First-principles data

At the r2SCAN level, Al<sub>2</sub>PdNi<sub>5</sub> (#123) shows an atomic volume of 11.6 Å3/atom.
At the r2SCAN level, U<sub>8</sub>PtSr<sub>7</sub>Ba<sub>16</sub>O<sub>48</sub> (#87) shows an atomic volume of 17.2 Å3/atom.
According to r2SCANh, UO3 (Pm-3m) has an atomic volume of 17.5 Å3/atom. Experiment gives UO3 (Pm-3m) a volume of 18.06 Å³/atom (diffraction).
According to r2SCAN, Ru<sub>8</sub>C<sub>8</sub>H (#187) (spin polarisation off) has an atomic volume of 9.4 Å3/atom.
According to r2SCAN, KLa4AlTiTa4O20 (P-1) has an atomic volume of 15.3 Å3/atom.
According to r2SCAN, BeZnS<sub>2</sub> (#31) has an atomic volume of 16.9 Å3/atom.
According to r2SCAN, Al<sub>4</sub>InNa<sub>3</sub>K<sub>2</sub>Rb<sub>6</sub>F<sub>24</sub> (#160) has an atomic volume of 14.6 Å3/atom.
According to r2SCAN, AuTi<sub>2</sub>O (#194) has an atomic volume of 13.5 Å3/atom.
At the r2SCAN+rVV10 level, CdPbBr<sub>4</sub> (#88) shows an atomic volume of 31.2 Å3/atom.
At the r2SCAN level, ZnO (zinc oxide) (#223) shows an atomic volume of 14.5 Å3/atom. As measured, ZnO (P63mc) has a volume of 11.90 Å³/atom (293 K, diffraction).
At the r2SCAN level, Ni<sub>8</sub>WSb (#166) shows an atomic volume of 11.8 Å3/atom.
According to r2SCAN, HgVTaC (#164) has an atomic volume of 14.6 Å3/atom.
At the r2SCAN level, TaSi<sub>4</sub> (#21) shows an atomic volume of 14.9 Å3/atom.
According to r2SCAN+rVV10, W<sub>2</sub>NaO<sub>4</sub>F<sub>5</sub> (#1) has an atomic volume of 14.2 Å3/atom.
At the r2SCAN level, BiKTe<sub>2</sub> (#15) shows an atomic volume of 40.9 Å3/atom.
According to r2SCAN, Cd<sub>3</sub>Ni<sub>2</sub>Ti (#227) has an atomic volume of 16.0 Å3/atom.
At the r2SCAN level, GaTi<sub>4</sub>Ge<sub>3</sub>Sb<sub>3</sub>Te (#6) shows an atomic volume of 19.1 Å3/atom.
At the r2SCAN level, CaYZn4 (Imm2) shows an atomic volume of 20.1 Å3/atom.
According to r2SCAN, Hf<sub>9</sub>N<sub>10</sub>H<sub>2</sub> (#164) has an atomic volume of 11.2 Å3/atom.
According to r2SCAN, Nd7Pt3 (P63mc) has an atomic volume of 29.0 Å3/atom.
At the r2SCAN+rVV10 level, Ti12N13 (P-3m1) shows an atomic volume of 9.4 Å3/atom.
At the r2SCAN level, Tc<sub>2</sub>Ta<sub>5</sub>Y<sub>15</sub>Ce<sub>2</sub>O<sub>42</sub> (#1) shows an atomic volume of 13.2 Å3/atom.
According to r2SCAN+rVV10, NaCdAlS3 (Cc) has an atomic volume of 23.6 Å3/atom.
According to r2SCAN+rVV10, ordered In<sub>0.5</sub>Al<sub>0.5</sub>O (#166) has an atomic volume of 11.6 Å3/atom.